Q: What does PBEsol give for a (11-20) slab of KCaCO3F (P-6m2) (film thickness 5.1 Å)?
A: The surface energy γ is 0.4 J m-2.

Task: estimate the AM05 result for a (0001) slab of Ni2In3 (P-3m1) (film thickness 15.7 Å).
Answer: electronic density of states near the Fermi level (within about 0.2 eV) 0.344 states/eV per atom

Task: estimate the LDA result for neutral Sb on the P site (Sb_{P}) in Al5PAs3Sb (R3m) (periodic cell with 40 atoms).
Answer: computed energy gap between occupied and unoccupied states 0.165 eV and computed max. energy gap near EF 0.241 eV

Task: estimate the r2SCAN result for a sheet of In2SeS.
Answer: conduction band minimum below the vacuum level 4.2 eV

Task: estimate the PBEsol result for the neutral Ge vacancy (V_{Ge}) in zinc blende SiGe (F-43m) (supercell of 32 atoms, under germanium-rich conditions).
Answer: E_f 3.6 eV

Q: What does LDA give for Si incorporated on the Sb sublattice (Si_{Sb}) (site 2 of 2) in In4PAsSb2 (Cm) (doped with 25% silicon, biaxially strained by +3% in the ordered crystal's own (001) plane)?
A: The electronic density of states near the Fermi level (within about 0.4 eV) is 0.173 states/eV per atom.

Q: What does HSE06 give for a (001) slab of valentinite (antimony(III) oxide) (film thickness 10.8 Å)?
A: The ionization potential is 6.0 eV.

Q: What does PBEsol+D3(BJ) give for a (11-20) slab of CaBe2As2 (P-3m1) (film thickness 7.7 Å)?
A: The conduction band minimum below the vacuum level is 2.8 eV.

Q: What does PBE give for a (11-20) slab of WC-type vanadium mononitride (P-6m2) (film thickness 4.1 Å)?
A: The surface energy γ is 3.2 J m-2.

Q: What does PET-OMAD-S (machine-learned potential) give for a sheet of Si5GeP6?
A: The alloy formation energy referenced to the corresponding GeP and SiP sheets is 3.614 meV atom⁻¹.

Task: estimate the PBEsol result for Fe substituting for Al in NaAlSi (P4/nmm) (under +0.75% of biaxial strain in the (001) plane, 1 in 8).
Answer: electronic density of states near the Fermi level (within about 0.4 eV) 0.305 states/eV per atom, spin polarization near the Fermi level -14.26 %, net μ_spin per cell 2.33 Bohr magnetons and max. atomic spin moment ms 1.989 Bohr magnetons

Task: estimate the SevenNet-0 (machine-learned potential) result for the neutral Cd vacancy (V_{Cd}) in greenockite (cadmium sulphide) (supercell of 36 atoms, under cadmium-rich conditions).
Answer: E_f 3.4 eV

Q: What does SCAN give for Sb incorporated on the Mo sublattice (Sb_{Mo}) (site 2 of 2) in TiMo2NbS8 (P3m1) (substituted fraction x = 1/6)?
A: The electronic density of states near the Fermi level (within about 0.4 eV) is 0.376 states/eV per atom.

Task: estimate the r2SCAN result for the (10-10) surface of TiReSi (P-62m) (19.5 Å film) (remark: doubtful: it includes the strain energy of another functional's geometry).
Answer: surface energy γ 3.0 J m-2

Q: What does optB86b-vdW give for Au incorporated on the Zn sublattice (Au_{Zn}) (next to 1 S and 3 Te) in Mg2Zn4S3Te3 (Cm) (substituted fraction x = 1/12) (remark: doubtful: it includes the strain energy of another functional's geometry)?
A: The substitutional energy is 1.6 eV.

Q: What does r2SCAN give for the neutral Si vacancy (V_{Si}) in GeSiO4 (C2) (periodic cell with 36 atoms)?
A: The net μ_spin per cell is 2 Bohr magnetons and the max. atomic spin moment ms is 0.669 Bohr magnetons.

Task: estimate the PBEsol result for the neutral Co vacancy (V_{Co}) (next to 1 Hf, 4 Sb and 3 Ti) in HfTiCo2Sb2 (R3m) (periodic cell with 24 atoms).
Answer: avg. 1NN radial relaxation around the defect (+ outward, − inward) -0.033 Å and maximum change in position of a host atom 0.083 Å

When TiFe2Sn (Fm-3m) is measured, a = 6.074 Å (diffraction).
Q: What does PBEsol give for L21 TiFe2Sn?
A: The unit cell dimension a is 5.960 Å, the ρ is 8.729 g cm⁻³, the average nearest-neighbor distance is 2.581 Å and the shortest nearest-neighbor distance is 2.581 Å.

Task: estimate the PBE result for InGaAl2O6 (R3).
Answer: average volume per atom 10 A^3/atom

Task: estimate the PBE result for a (010) slab of Cd4SeTe3 (Cm) (film thickness 11.5 Å).
Answer: average nearest-neighbor distance 2.749 Å, vertical distance between the film's topmost and bottommost nuclei 9.776 Å and shortest nearest-neighbor distance 2.608 Å

Task: estimate the PBE result for Ta3Nb3S4O4 (Pm) (remark: doubtful: the cell and its end members may not have kept one structure).
Answer: ΔE_mix vs. Pm Nb3S2O2 and Pm Ta3S2O2 2.667 meV atom⁻¹

Task: estimate the PET-OMat-S (machine-learned potential) result for NbW3SeS3Te4 (Pm) (remark: doubtful: it includes the strain energy of another functional's geometry).
Answer: ΔE_mix vs. Pm NbW3Se4Te4 and Pm NbW3S4Te4 -3.719 meV atom⁻¹

Task: estimate the PBE result for the (11-20) surface of Y2O2Se (P-3m1) (7.7 Å film).
Answer: computed smallest direct gap 2.215 eV

Q: What does PBE give for a (11-20) slab of MgZnO2 (P3m1) (film thickness 4.9 Å)?
A: The average nearest-neighbor distance is 1.926 Å, the vertical distance between the film's topmost and bottommost nuclei is 3.323 Å and the shortest nearest-neighbor distance is 1.886 Å.

Q: What does PBE+D3(BJ) give for a sheet of epsilon-InSe (P-6m2) (1 layer)?
A: The ionization potential is 6.0 eV.

Q: What does LDA give for N incorporated on the As sublattice (N_{As}) (site 1 of 6) in Ga7AlAs8 (Pm) (substituted fraction x = 1/16) (remark: doubtful: it includes the strain energy of another functional's geometry)?
A: The substitutional energy is 0.4 eV.

Q: What does LDA give for the (110) surface of CaBrCl (P2/m) (14.2 Å film) (remark: doubtful: it includes the strain energy of another functional's geometry)?
A: The surface energy γ is 0.4 J m-2.

Task: estimate the LDA result for C substituting for N in delta′-Ti2N (I41/amd) (25% C).
Answer: electronic density of states near the Fermi level (within about 0.4 eV) 0.524 states/eV per atom

Q: What does PBEsol give for Sb substituting for Si in LuScSi2O7 (C2) (1 in 8)?
A: The unit cell dimension a is 6.671 Å, the length of lattice vector b is 8.737 Å, the lattice parameter c is 4.746 Å, the average of the 4 shortest interatomic distances from the doping site is 2.032 Å and the relative change in volume per atom is 2.743 %.

Q: What does LDA give for a (0001) film of La (about 12 Å thick)?
A: The electronic density of states near the Fermi level (within about 0.2 eV) is 1.891 states/eV per atom.

Q: What does PBEsol give for Ge incorporated on the Al sublattice (Ge_{Al}) in InAlS3 (R32) (substituted fraction x = 1/6)?
A: The substitutional energy is 2.5 eV.

Experiment gives GaS (P63/mmc) a formation enthalpy of -196 kJ/mol.
Q: What does r2SCAN+rVV10 give for GaS (R-3m) (remark: doubtful: it includes the strain energy of another functional's geometry)?
A: The heat of formation is -0.8 eV/atom.